hexagonal Zr₅Ta (P6̄2m) | r²SCAN | E_form 0.1 eV per atom
Ni2CuGa (P4/mmm), +6.75% shear strain between [110] and [001] | r²SCAN | electronic DOS in a window of about ±0.2 eV centered on the Fermi energy 0.325 states/eV per atom | total energy per atom referenced to zero strain 20.47 meV atom⁻¹ | σ_shear 8.501 GPa
monoclinic Ta₄CP (C2/m) | r²SCAN | E_form -0.5 eV per atom
cubic NbFe₂In (Fm3̄m), under biaxial strain of -1% in the (110) plane | HSE | theoretical E_gap 1.3 eV
monoclinic Gd₃CuAg₂O₆ (C2/m) | r²SCAN | net magnetization 1.8 μB per atom
zinc-blende SiGe (F-43m) | PET-OMAD-S (machine-learned potential) (remark: without LO-TO splitting) | ω_max(Γ) 403 cm^-1 [measured: Si0.5Ge0.5 (diamond-type random alloy, Fd-3m): highest zone-centre phonon = 490 cm⁻¹ (film, 300 K, Raman scattering)]
PtNiCu2Al4 (Pmmm) | GGA-PBEsol (remark: without LO-TO splitting) | ω_max(Γ) 386 cm^-1
VPt (P4/mmm), +1% biaxial strain in the (001) plane | HSE12s+SOC | electronic DOS in a window of about ±0.2 eV centered on the Fermi energy 0.449 states/eV per atom | avg. Fermi velocity vF 6.532 10⁵ m/s | total energy per atom referenced to zero strain 4.425 meV atom⁻¹ | avg. in-plane stress (+ = tension) 5.191 GPa